Simulation summary

Formula & Space group & Case & Method & Remark & Result & measured \\
\hline
PbSSnTe & R3m & (0001)-plane biaxial strain: -1% & DFT-LDA & - & energy difference ΔE with respect to the unstrained lattice 1.496 meV/atom; average in-plane stress (tensile positive) -0.885 GPa & - \\
Ti6Fe7Al16 & Immm & - & GGA-PBE & - & net magnetization 0.13 μB per atom & - \\
O$_5$TaW & Amm2 & (100)-plane biaxial strain: +4.5% & PET-OMAD-S (machine-learned potential) & - & energy difference ΔE with respect to the unstrained lattice 81.23 meV/atom; average in-plane stress (tensile positive) 19.02 GPa & - \\
Er$_4$FeGa$_{12}$ & Im$\bar{3}$m & - & GGA-PBE & - & ΔE$_f$ -0.51 eV/atom & - \\
TiW & Pm$\bar{3}$m & - & PW91 & - & near-Fermi-level density of states (DOS, window half-width ≈ 0.2 eV) 1.689 states/eV per atom; average v$_F$ 4.421 10⁵ m/s & - \\
AsCdClHg & P3m1 & - & PBE+D3(BJ) & - & ΔE$_f$ -0.26 eV/atom & - \\
TiPt3Al6 & Amm2 & at 5 GPa & GGA-PBEsol & - & lattice constant a 4.516 Å; b-axis lattice constant 4.529 Å; c-axis length 14.04 Å; crystallographic density D$_x$ 9.193 g/cm³; average nearest-neighbor distance 2.605 Å; average nearest-neighbor distance at the 14-coordinate Pt site 2.841 Å & - \\
Ga$_6$N$_5$P & P$\bar{6}$m2 & - & PET-OMat-S+D3(BJ) (machine-learned potential) & without LO-TO splitting & highest Γ-point phonon frequency 775 cm-1 & - \\
Ge$_2$NiPt & Pmn2$_1$ & (001)-plane biaxial strain: -0.5% & WC & - & volume per atom 14.9 Å3/atom & - \\
GeNiPt & Amm2 & - & GGA-PBEsol & - & ΔE$_f$ -0.37 eV/atom & - \\
Cr$_2$HgS$_4$ & Fd$\bar{3}$m & uniaxial [001] strain of +1.5% & r²SCAN & - & largest local magnetic moment (spin contribution) 3.035 μB & unstrained Cr2HgS4 (Fd-3m): ordered moment = 2.7 μB (for Cr, 1.5 K, neutron powder diffraction) \\
face-centered cubic Au & - & - & LAK & - & stiffness matrix element C44 16.11 GPa; isotropic Poisson ratio (VRH) 0.444; longitudinal sound velocity v$_l$ (polycrystalline) 2.615 km s⁻¹; aggregate shear-wave velocity V$_S$ 0.830 km s⁻¹; Debye temperature from elastic wave velocities 104.9 K & C44 = 41.5 GPa (fcc, single crystal, 298 K), Poisson's ratio = 0.42 (fcc), longitudinal speed of sound = 3240 m/s (293 K, hard-drawn), transverse speed of sound = 1.225 km/s (cubic, 0 K), Debye temperature = 165 K (fcc) \\
O$_6$Sr$_2$TiZr & Fm$\bar{3}$m & - & r²SCAN+rVV10 & - & minimum optical phonon frequency ω$_{min}$ at the Γ point (imaginary modes negative) -142.6 cm-1 & - \\
ordered Ge$_{0.25}$Si$_{0.75}$ & P3m1 & 1 GPa & Tersoff (force field) & without LO-TO splitting & highest Γ-point phonon frequency 525 cm-1 & Ge0.25Si0.75 (diamond-type random alloy, Fd-3m): highest zone-centre phonon = 502 cm⁻¹ (film, 300 K, Raman scattering) \\
CNbTa & P3m1 & 40% unlike-species pairs, P3m1 ordering & GGA-PBE & - & near-Fermi-level density of states (DOS, window half-width ≈ 0.4 eV) 0.377 states/eV per atom & - \\
Hg$_2$O & Pn$\bar{3}$m & 2 GPa & WC & doubtful & near-Fermi-level density of states (DOS, window half-width ≈ 0.2 eV) 0.362 states/eV per atom & - \\